DFT results

compound & space group & system & method & remark & result & lab value \\
\hline
tetragonal YNbO4 & I41/a & - & PBE & - & theoretical minimum direct band gap 3.996 eV & YNbO4 (monoclinic fergusonite, C2/c): band gap = 4.55 eV (powder, UV-vis diffuse reflectance) \\
ordered In$_{0.4}$Ga$_{0.6}$P$_{0.2}$Sb$_{0.8}$ & R3m & biaxially strained by -1% in the (10$\bar{1}$0) plane & PBE & - & strain along the (10$\bar{1}$0) plane normal 0.741 % & - \\
AlAuAsCl & R3m & - & PBE & - & harmonic average of the effective mass of holes over crystal directions 0.325 m₀ & - \\
ZrSi$_{3}$O$_{8}$ & Cmmm & - & HSEsol & - & theoretical band gap 4.74 eV & - \\
Ga$_{3}$In$_{3}$PAs$_{5}$ & Pmm2 & uniaxially strained by -0.75% along [001] & PET-OMat-S (machine-learned potential) & - & atomic volume 26.1 A^3/atom & - \\
SrAl2HfO6 & P4/mmm & - & r²SCAN & - & theoretical minimum direct band gap 3.213 eV & - \\
1T-PtSe2 & P-3m1 & +2% uniaxial strain along [0001] & PBE+D3(BJ) & - & atomic volume 20.1 A^3/atom & unstrained PtSe2 (P-3m1): volume = 20.18 Å³/atom (diffraction) \\
alpha-LiAlO2 & R-3m & +1.5% biaxial strain in the (0001) plane & rigid-ion Morse (force field) & - & energy difference ΔE with respect to the unstrained lattice 5.619 meV/atom; mean in-plane stress σ$_{∥}$ (positive = tensile) 7.363 GPa & - \\
ordered Sn$_{0.125}$Si$_{0.875}$ & P$\bar{4}$3m & biaxially strained by -1% in the (001) plane & GW (G0W0 from PBE) & - & theoretical minimum direct band gap 0.567 eV & - \\
Eu2Os3Tl10 & P4/mbm & - & PBE+U & - & atomic volume 24.6 A^3/atom & - \\
Ag5NiSn2 & Pmm2 & +2% uniaxial strain along [100], other dimensions held & LDA & doubtful & energy difference ΔE with respect to the unstrained lattice 3.938 meV/atom & - \\
OsCaBa$_{2}$O$_{6}$ & Fm$\bar{3}$m & biaxially strained by +1% in the (111) plane & PBEsol & not the ground state & mean density of states in a window of roughly ±0.2 eV centred on E$_{F}$ 0.519 states/eV per atom; degree of spin polarisation around E$_{F}$ 64.40 %; maximum spin magnetic moment on a single atom 1.096 Bohr magnetons; energy difference ΔE with respect to the unstrained lattice 1.486 meV/atom; mean in-plane stress σ$_{∥}$ (positive = tensile) 1.866 GPa & - \\